Compound, Space group, System, Method, Calculated bandgap [eV], measured
face-centered cubic Mo, -, -, GW (G0W0@PBEsol), 0.0, "Mo (Im-3m): band gap = 0 eV (a metal, no gap)"
S, Pnnm, "+2.4% biaxial strain in the (010) plane, other dimensions held", evGW0@r2SCAN, 4.0, unstrained S (Fddd): band gap = 2.5 eV
tetragonal CrRh4, "I4/m, tetragonal", -, MS-B86bl, 0.0, -
orthorhombic MoSe3, "Imma, orthorhombic", -, TASK, 0.0, -
trigonal SrMg2As2O8, "P-3, trigonal", -, DSH, 8.1, -
orthorhombic TiV2CrN4, "Cmmm, orthorhombic", -, MS-B86bl, 0.0, -
trigonal CdSiS, "P3m1, trigonal", -, HSE, 0.6, -
monoclinic Y4Au4SiGe3, "Cm, monoclinic", +1.2% biaxial strain in the (010) plane, optB88-vdW, 0.0, -
bcc SF6, Im-3m, at 2 GPa, LC-ωPBE, 15.4, -
monoclinic TaPtS4, "P2/m, monoclinic", at 0.5 GPa, r2SCAN+D3(BJ), 0.0, -
rhombohedral KRhSe2, "R-3m, rhombohedral", +1% uniaxial strain along [0001], HSE, 1.8, -
NaCl-type InTe, -, -1.2% uniaxial strain along [111], HSE, 0.0, "unstrained InTe (I4/mcm): band gap = 0.22 eV (polycrystal, optical absorption)"